{"formula": "Be2GaPN4", "sg": "I-4", "xc": "hybrid DFT (HSE06)", "atomic volume [Å3/atom]": 8.5}
{"formula": "LiCdInO₃", "sg": "Imm2", "xc": "DFT (r2SCAN)", "atomic volume [Å3/atom]": 11.8}
{"formula": "chalcopyrite cadmium silicon diarsenide", "xc": "SCAN", "atomic volume [Å3/atom]": 23.7}
{"formula": "Zr₂₄AsO₄₇", "sg": "P1", "xc": "DFT-PBEsol", "atomic volume [Å3/atom]": 11.7}
{"formula": "TaGeAs", "sg": "P4/nmm", "xc": "DFT (r2SCAN)", "atomic volume [Å3/atom]": 16.9}
{"formula": "mercury(II) selenide", "sg": "P1", "measured": "HgSe (F-43m): volume 27.98 Å³/atom (diffraction)", "xc": "r2SCAN+rVV10", "atomic volume [Å3/atom]": 29.2}
{"formula": "LiBaZnInF₆", "sg": "F-43m", "xc": "DFT (r2SCAN)", "atomic volume [Å3/atom]": 13.5}
{"formula": "CsPt4CdB2", "sg": "I-42m", "xc": "DFT (r2SCAN)", "atomic volume [Å3/atom]": 21.1}
{"formula": "Al₅Si₄C₄N₅", "sg": "P3m1", "xc": "r2SCAN+rVV10", "atomic volume [Å3/atom]": 10.4}
{"formula": "K3Cu3W2S7", "sg": "P21", "xc": "DFT (r2SCAN)", "atomic volume [Å3/atom]": 25.6}
{"formula": "RbCu2I3", "sg": "Pnma", "xc": "r2SCAN+rVV10", "atomic volume [Å3/atom]": 32.9}
{"formula": "Ni₅As₄Te₂", "sg": "P-3m1", "xc": "DFT (r2SCAN)", "atomic volume [Å3/atom]": 17.2}